Calculated properties

compound; symmetry; case; functional; remark; result; measured
BaPbZr2O6; Pmm2; +3% biaxial strain in the (100) plane; DFT-HSE06; -; computed band gap 4.85 eV; -
zinc-blende SiGe; F-43m; (110) biaxial strain, ε = +1.2%; DFT-PBEsol; -; lowest optical phonon at the zone centre (negative if imaginary) 395.9 cm⁻¹; -
NbZrCN; P4/mmm; -0.5% uniaxial strain along [100]; DFT-PBEsol; -; volume 11.4 Å³ per atom; -
rhombohedral WSeTe; R3m; -; rev-vdW-DF2; -; formation energy -0.21 eV per atom; -
HfNb; R-3m; -; DFT-PBE; -; "density of states within about 0.2 eV of the Fermi level 1.418 states/eV per atom; mean Fermi velocity 4.927 10⁵ m/s"; -
monoclinic TaNbW2; P2/m; (001) biaxial strain, ε = +1%; DFT-PBEsol; -; "lattice constant a 2.814 Å; lattice constant b 4.568 Å; lattice constant c 5.258 Å; density 16.02 g/cm³; mean distance to the nearest neighbour 2.748 Å; shortest distance from W to its first shell of neighbours 2.745 Å"; -
rhombohedral Bi5Sb3; R3m; -; r²SCAN+D4; without LO-TO splitting; highest zone-center phonon frequency 135 cm⁻¹; -
triclinic CdSnSiGeO7; P1; uniaxial strain ε = -2.4% along [010]; PET-OMAD-S (machine-learned potential); -; "energy relative to the unstrained cell 2.643 meV/atom; uniaxial stress, positive in tension -2.792 GPa"; -
HfVO4; Cmmm; -; DFT-PBEsol; -; volume 11.0 Å³ per atom; -
tetragonal strontium hafnium oxide; P4/mbm; -; DFT-PBEsol; -; volume 13.5 Å³ per atom; -
monoclinic ScInN2; C2/m; (001) biaxial strain, ε = -1.6%; PET-OMAD-S (machine-learned potential); -; "energy relative to the unstrained cell 7.541 meV/atom; mean in-plane stress, positive in tension -6.477 GPa"; -
SrIn2As2; P63/mmc; -; DFT-PBEsol; -; volume 28.0 Å³ per atom; -
monoclinic HfGeSi2O8; P2; -; LAK; -; computed band gap 4.75 eV; -
trigonal Co2PdNi3; P3m1; -; PET-OMat-S (machine-learned potential); -; "shear modulus (Hill average) 89.37 GPa; Young's modulus (Hill average) 231.1 GPa; elastic constant C11 335.7 GPa; elastic constant C12 131.0 GPa; elastic constant C13 98.00 GPa; elastic constant C33 347.5 GPa"; -
fcc iridium; -; -; DFT-PBEsol; -; density of states within about 0.2 eV of the Fermi level 0.910 states/eV per atom; -
monoclinic Rb3TaNb2O9; Cm; -; DFT-PBEsol; -; volume 13.3 Å³ per atom; -
TiO2-II; Pbcn; +1% uniaxial strain along [001]; DFT-HSE06; -; computed smallest direct gap 4.255 eV; unstrained TiO2 (anatase, I41/amd): smallest direct gap = 3.5 eV
tetragonal In2AlNSb2; I-4m2; -; DFT (LDA); -; volume 24.8 Å³ per atom; -
Ti6BSi2; P-62m; -; DFT-r2SCAN; -; density of states at the Fermi level 0.524 states/eV per atom; -
baddeleyite-type hafnium(IV) oxide; -; -; DFT-PBEsol; -; volume 11.3 Å³ per atom; volume = 11.53 Å³/atom (diffraction)
cubic CoNi3Al4; Im-3m; (001) biaxial strain, ε = -1%; MEAM (force field); -; "energy relative to the unstrained cell -0.588 meV/atom; mean in-plane stress, positive in tension 0.769 GPa"; -
trigonal HfSSe; P3m1; -3.6% biaxial strain parallel to (0001), zero out-of-plane strain; optB88-vdW; -; "energy relative to the unstrained cell 32.85 meV/atom; mean in-plane stress, positive in tension -6.501 GPa"; -
hexagonal WVSb2; P-6m2; -; MACE-MPA-0 (machine-learned potential); doubtful: it relaxed to a cell whose proportions differ from the given one's by over 8%; "shear modulus (Hill average) 45.70 GPa; Young's modulus (Hill average) 118.2 GPa; elastic constant C11 138.4 GPa; elastic constant C12 43.96 GPa; elastic constant C13 97.77 GPa; elastic constant C33 146.4 GPa"; -
orthorhombic LiC; Immm; (100) biaxial strain, ε = -2.25%; DFT (LDA); -; mean electron effective mass 0.54 electron masses; -
rhombohedral MgZnSn2O6; R3; -; PBE+U; -; mean electron effective mass 0.25 electron masses; -
monoclinic YSc2N3; P2/m; -; DFT-PBE; -; "lattice constant a 5.706 Å; lattice constant b 3.296 Å; lattice constant c 8.068 Å; density 4.833 g/cm³; mean distance to the nearest neighbour 2.302 Å; β of the conventional cell 90.08 °"; -
rhombohedral CuZnSn2O6; R3; -; DFT-PBE; -; "density of states at the Fermi level 0.487 states/eV per atom; spin polarisation near the Fermi level -100 %; largest spin moment on one atom 0.629 μB"; -
B2PN; -; sheet; DFT-PBEsol; -; lowest optical phonon at the zone centre (negative if imaginary) 105.1 cm⁻¹; -
monoclinic CoNi3Si4; Pm; +3% biaxial strain parallel to (100), zero out-of-plane strain; DFT-PBEsol; -; "density of states within about 0.2 eV of the Fermi level 0.296 states/eV per atom; energy relative to the unstrained cell 24.64 meV/atom; mean in-plane stress, positive in tension 10.47 GPa"; -
CdZn3Te4; Pm; -; DFT-PBEsol; -; "density 5.765 g/cm³; mean distance to the nearest neighbour 2.648 Å; lattice constant a 7.172 Å; lattice constant b 4.350 Å; lattice constant c 7.560 Å; β of the conventional cell 90.03 °"; -
tetragonal Hf2Ti2VN5; I4/mmm; -; MACE-MPA-0 (machine-learned potential); -; formation energy -1.64 eV per atom; -
tetragonal Li2SrTa2S7; I4/mmm; -; r²SCAN+SOC; doubtful: it includes the strain energy of another functional's geometry; formation energy -1.34 eV per atom; -